With PBEsol, we obtain for N-site Ge (next to 4 Al and 2 Sc) in ScAlN2 in C2/m (1 in 16) a calculated largest energy gap near the Fermi level of 0.202 eV and a calculated HOMO-LUMO energy gap ΔE_HL of 0.000 eV. In experiments on undoped K2PdCl4 (P4/mmm), the optical gap is 1.83 eV (single crystal, 8 K, optical absorption). With HSE06@PBE, we obtain for Na substituting for K in K2PdCl4 in P4/mmm (1 in 8) (remark: doubtful) a calculated largest energy gap near the Fermi level of 2.938 eV. With HSE06, we obtain for a neutral Sb-on-Bi antisite (next to 2 Se and 4 Te) in BiSbSeTe2 in P1 (30-atom cell) a calculated largest energy gap near the Fermi level of 0.602 eV and a calculated HOMO-LUMO energy gap ΔE_HL of 0.602 eV. Calculations on a neutral missing C atom (site 2 of 6) in SnSi5C6 in P3m1 (48-atom cell) with r2SCAN yield a calculated largest energy gap near the Fermi level of 0.449 eV and a calculated HOMO-LUMO energy gap ΔE_HL of 0.449 eV. With rev-vdW-DF2, we obtain for Se-site Cl in MoSeTe in P-6m2 (1 in 8) a calculated largest energy gap near the Fermi level of 0.417 eV and a calculated HOMO-LUMO energy gap ΔE_HL of 0.000 eV. With HSE06@PBE, we obtain for K2NaGaP2 in C2/c a calculated largest energy gap near the Fermi level of 2.015 eV and a calculated HOMO-LUMO energy gap ΔE_HL of 2.015 eV. With LDA, we obtain for neutral antisite Ga on the Al sublattice (site 1 of 4) in Ga4Al4P7As in P3m1 (48-atom cell) a calculated largest energy gap near the Fermi level of 1.048 eV and a calculated HOMO-LUMO energy gap ΔE_HL of 1.048 eV. Calculations on InGa3Al2N6 in Cm with LDA yield a calculated largest energy gap near the Fermi level of 2.024 eV and a calculated HOMO-LUMO energy gap ΔE_HL of 2.024 eV. In the lab, undoped Si3N4 (amorphous) shows a band gap of 5.0 eV (298 K). With LDA, we obtain for a neutral missing N atom in willemite-II trisilicon tetranitride (28-atom cell) a calculated largest energy gap near the Fermi level of 1.889 eV and a calculated HOMO-LUMO energy gap ΔE_HL of 0.000 eV. Calculations on Mg2ZnO3 in C2/c with PBE+U+D3 yield a calculated largest energy gap near the Fermi level of 2.549 eV and a calculated HOMO-LUMO energy gap ΔE_HL of 2.549 eV. Calculations on Cs2SiAs2 in Ibam with PBE+D3(BJ) yield a calculated largest energy gap near the Fermi level of 1.049 eV and a calculated HOMO-LUMO energy gap ΔE_HL of 1.049 eV. With PBEsol, we obtain for a neutral missing N atom (next to 4 Sc) in Sc2GaAlN4 in P3m1 (32-atom cell) (remark: doubtful) a calculated largest energy gap near the Fermi level of 0.896 eV. In experiments on undoped Si (diamond cubic, Fd-3m), the band gap is 1.1 eV. With GFN1-xTB (tight binding), we obtain for substitutional Bi in elemental silicon (1 in 54) a calculated largest energy gap near the Fermi level of 0.441 eV and a calculated HOMO-LUMO energy gap ΔE_HL of 0.000 eV. With SCAN, we obtain for Si-site Sb (site 2 of 2) in SnSi2N4 in P2_1/m (1 in 8) a calculated largest energy gap near the Fermi level of 1.438 eV and a calculated HOMO-LUMO energy gap ΔE_HL of 0.000 eV. As measured, HfO2 (phase not stated) has a band gap of 5.55 eV. With PBE, we obtain for rutile hafnium(IV) oxide in P4_2/mnm a calculated largest energy gap near the Fermi level of 3.895 eV and a calculated HOMO-LUMO energy gap ΔE_HL of 3.895 eV. Experiment gives Mg0.5Zn0.5O (alloy) a band gap of 4.5 eV (film). Calculations on MgZnO2 in C2/m with HSE06@PBE yield a calculated largest energy gap near the Fermi level of 4.039 eV and a calculated HOMO-LUMO energy gap ΔE_HL of 4.039 eV. With HSEsol, we obtain for a neutral Na-on-Li antisite in NaLiNb2O6 in R3 (40-atom cell) a calculated largest energy gap near the Fermi level of 4.622 eV and a calculated HOMO-LUMO energy gap ΔE_HL of 4.622 eV. Calculations on Se-site Bi (site 2 of 3) in InGa3TeSe3 in P3m1 (8.33% Bi) with PBE0 yield a calculated largest energy gap near the Fermi level of 0.922 eV and a calculated HOMO-LUMO energy gap ΔE_HL of 0.000 eV. Experiment gives CdGa2S4 (I-4) a band gap of 3.54 eV (photoconductivity response). With PBEsol, we obtain for defect chalcopyrite cadmium gallium sulfide in I-4 a calculated largest energy gap near the Fermi level of 2.159 eV and a calculated HOMO-LUMO energy gap ΔE_HL of 2.159 eV. With r2SCAN, we obtain for Si-site Bi (site 1 of 2) in Ge3Si3N8 in C2 (1 in 6) a calculated largest energy gap near the Fermi level of 0.903 eV and a calculated HOMO-LUMO energy gap ΔE_HL of 0.158 eV. With PBEsol, we obtain for In2BrI in Amm2 a calculated largest energy gap near the Fermi level of 1.165 eV and a calculated HOMO-LUMO energy gap ΔE_HL of 1.165 eV. As measured, WSSe (P3m1) has an optical gap of 1.89 eV (film, 1 layer, 4 K, reflectance contrast and photoluminescence). Calculations on Se-site As (site 2 of 4) in WSSe in P3m1 (25% As) with rev-vdW-DF2 yield a calculated largest energy gap near the Fermi level of 0.369 eV and a calculated HOMO-LUMO energy gap ΔE_HL of 0.000 eV. Experimentally, undoped SrCl2 (Fm-3m) has a band gap of 7.5 eV. With HSE06@PBE, we obtain for Br substituting for Cl in fluorite-type SrCl2 in Fm-3m (1 in 16) a calculated largest energy gap near the Fermi level of 6.381 eV and a calculated HOMO-LUMO energy gap ΔE_HL of 6.381 eV. Calculations on TlGaSSe in P3m1 with HSE03 (remark: doubtful: the step to a band edge, which was taken from another method's bands, may not hold here) yield a calculated largest energy gap near the Fermi level of 0.252 eV and a calculated HOMO-LUMO energy gap ΔE_HL of 0.252 eV. Calculations on NaLi7O4 in P-43m with HSE06@PBE yield a calculated largest energy gap near the Fermi level of 6.051 eV and a calculated HOMO-LUMO energy gap ΔE_HL of 6.051 eV. Calculations on a neutral Zn-on-S antisite in Zn2SSe in P-4m2 (32-atom cell) with HSE06@PBE yield a calculated largest energy gap near the Fermi level of 1.547 eV, a calculated HOMO-LUMO energy gap ΔE_HL of 0.632 eV and a largest local spin magnetic moment μ_spin of 0.234 μB. Measurements on MgSnO3 (phase not stated) find an optical gap of 3.38 eV (film, direct allowed, spray-deposited from 1:1 Mg:Sn solution, annealed at 500 C, Tauc plot). Calculations on ilmenite-type magnesium metastannate with HSE06 yield a calculated largest energy gap near the Fermi level of 4.532 eV and a calculated HOMO-LUMO energy gap ΔE_HL of 4.532 eV. In the lab, Ga0.5In0.5As (alloy) shows a band gap of 0.8 eV (polycrystal, 100 K, direct, n = 5e16 to 2.5e18 cm-3, photoconductivity). Calculations on a neutral In-on-Ga antisite (site 1 of 3) in InGaAs2 in P1 (24-atom cell) with PBEsol0 yield a calculated largest energy gap near the Fermi level of 1.305 eV and a calculated HOMO-LUMO energy gap ΔE_HL of 1.305 eV. With HSE06, we obtain for Si-site Ga (site 1 of 2) in ScSi2NbO8 in I-4m2 (1 in 6) a calculated largest energy gap near the Fermi level of 4.009 eV, a calculated HOMO-LUMO energy gap ΔE_HL of 0.000 eV, a cell spin magnetic moment of 0.998 μB and a largest local spin magnetic moment μ_spin of 0.084 μB. Experimentally, undoped InP (zinc blende, F-43m) has a band gap of 1.34 eV (300 K). With r2SCAN, we obtain for the neutral In self-interstitial in indium monophosphide (32-atom cell) a calculated largest energy gap near the Fermi level of 0.373 eV and a calculated HOMO-LUMO energy gap ΔE_HL of 0.000 eV. With PBEsol, we obtain for Cs2ClI in R-3m a calculated largest energy gap near the Fermi level of 4.122 eV and a calculated HOMO-LUMO energy gap ΔE_HL of 4.122 eV. With r²SCAN+rVV10, we obtain for S-site P (site 3 of 3) in W2S3Se in Cm (1 in 18) a calculated largest energy gap near the Fermi level of 0.929 eV and a calculated HOMO-LUMO energy gap ΔE_HL of 0.000 eV.